Calculated properties

Formula	Space group	Case	observed	Method	Remark	Calculated band gap Eg [eV]
Ga7NAs6	R3m, No. 160	at the lattice parameters of In7NAs6	-	DFT-HSE06	-	0.00
GaAlY6Se4	C2/m, No. 12	biaxially strained by +0.5% in the (001) plane	-	DFT-HSE06	-	0.00
Al2CuSe4	I-42m, No. 121	-	-	r2SCAN+D3(BJ)	-	0.00
Al6Fe3Ti2Hf	Imm2, No. 44	-	-	PBEsol0	-	1.72
Lu4Sr3O9	R32, No. 155	-	-	HISS+SOC	-	5.46
Al3Zr5HfN3	Cm, No. 8	at the lattice parameters of HfZr5Ga3N3	-	HSEsol	-	0.00
TiNbCN	P-6m2, No. 187	at the lattice parameters of NbMoCN	-	HSE12s	-	0.00
CuMgKSe2	P2/c, No. 13	external pressure of 6 GPa	-	DFT-HSE06	-	2.85
BaSrZr2O6	Imm2	-	-	MS2	-	3.80
Zn3CdSiO6	R3m, No. 160	-	-	PBEsol0+SOC	-	2.58
TiIrNiZn	I-4m2	-	-	PBEsol+DMFT	-	0.00
SnZrBa2O6	I4/m, No. 87	-	BaZr0.5Sn0.5O3 (alloy, Pm-3m): band gap = 4.2 eV (UV-vis diffuse reflectance at room temperature)	revPBE0	-	6.70
Ga3TeSe2	Cm, No. 8	biaxially strained by -1% in the (001) plane	-	DFT (LDA)	-	0.56
InTlNa2Br4	P2/m, No. 10	-	-	evGW@r2SCAN	-	4.42
MgHfO3	R-3	-	-	DFT-r2SCAN	-	5.62
PbBeGe2P4	I-4, No. 82	at the lattice parameters of BeCdGe2P4	-	DFT-HSE06	-	0.00
TaHfCSb	P63mc, No. 186	at the lattice parameters of HfZrCSb	-	DFT-r2SCAN	-	0.00
PdTeO3	P21/m, No. 11	biaxially strained by +0.5% in the (001) plane	-	mBJ	-	1.14
rock-salt ZrN	Fm-3m, No. 225	biaxially strained by -2.4% in the (111) plane, cell otherwise fixed	unstrained ZrN (Fm-3m): band gap = 0 eV (a metal, no gap)	DFT-PBEsol	-	0.00
KCuO	I4/mmm	-	-	HSEsol	-	2.84
InV4SiC2	P-6m2, No. 187	-	-	HSE03	-	0.00
Ba2IrZnN	P4/mmm	-1% uniaxial strain along [110]	-	N12	-	0.00
Sn6SiO8	F-43m, No. 216	external pressure of 10 GPa	-	DFT (LDA)	-	0.61
LiAg3I4	I-42m	+1% biaxial strain in the (001) plane	-	TM	-	2.04
Ba3B2Ti3O12	P-62m, No. 189	biaxially strained by +1.6% in the (0001) plane, cell otherwise fixed	-	DFT-HSE06	-	3.70
AuYS2	C2/m, No. 12	at the lattice parameters of YAuSe2	-	GW (G0W0@PBEsol)	-	2.92
RuSr2H6	Fm-3m, No. 225	-	-	GW (G0W0@HSE06)	-	4.19
ε-InSe	P-6m2	+3.38% shear strain between [1-100] and [0001]	unstrained InSe (P-6m2): band gap = 1.31 eV (4 K, near-band-edge photoluminescence peak)	DD-RSH-CAM	-	1.49
stannite-type SnZnCu2S4	-	-	-	AM05	doubtful: the gap is so narrow that the bands may be crossed or inverted	0.09
Ta2Ca2O7	C2/m, No. 12	-	-	GW (G0W0@HSE06)	-	7.10
Al2Ga2As3Sb	Cmm2, No. 35	under uniaxial strain of +3% in the [010] direction	-	DFT-HSE06	-	0.97
BaPbTi2O6	Pmm2	-	-	DFT-HSE06	-	3.38